According to r2SCAN+SOC, orthorhombic CaMgAuAl (Cmc2$_{1}$) has a theoretical energy band gap of 0.0 eV. At the hybrid DFT (HSE06) level, tetragonal IrPd$_{3}$Cu$_{4}$ (P4/mmm) (at the lattice parameters of IrPd$_{3}$Zn$_{4}$) shows a theoretical energy band gap of 0.0 eV. At the DFT (r2SCAN) level, tetragonal Zr$_{6}$CB$_{5}$ (P4/mmm) shows a theoretical energy band gap of 0.0 eV. At the evGW0@r2SCAN level, tetragonal PbTiO$_{3}$ (P4mm) (+2% (110) biaxial strain) shows a theoretical energy band gap of 3.6 eV. Experimentally, unstrained Co2FeGa (Fm-3m) has a band gap of 0 eV (metallic, no gap). According to hybrid DFT (HSE06), tetragonal Co$_{2}$FeGa (P4/mmm) (at the lattice parameters of Co$_{2}$FeAl) has a theoretical energy band gap of 0.0 eV. At the hybrid DFT (HSE06) level, Sn3Bi2Se6 (P-31m) shows a theoretical energy band gap of 0.0 eV. At the hybrid DFT (HSE06) level, monoclinic CaAgGaTe$_{3}$ (Cm) shows a theoretical energy band gap of 1.0 eV. At the r2SCAN+D3(BJ)-ATM+SOC level, hexagonal ZrMoSi (P$\bar{6}$2m) shows a theoretical energy band gap of 0.0 eV. At the hybrid DFT (HSE06) level, Cs2Y2CaMgSe6 (Amm2) shows a theoretical energy band gap of 3.2 eV. At the DFT-PBEsol level, orthorhombic TiV$_{2}$TaSi$_{4}$ (Pmm2) shows a theoretical energy band gap of 0.0 eV. At the HSEsol level, Ba2MgS3 (Immm) shows a theoretical energy band gap of 3.0 eV. According to r2SCAN0, monoclinic ordered Hg$_{0.5}$Cd$_{0.5}$Se (Cm) (at the lattice parameters of HgCdS$_{2}$) has a theoretical energy band gap of 1.8 eV.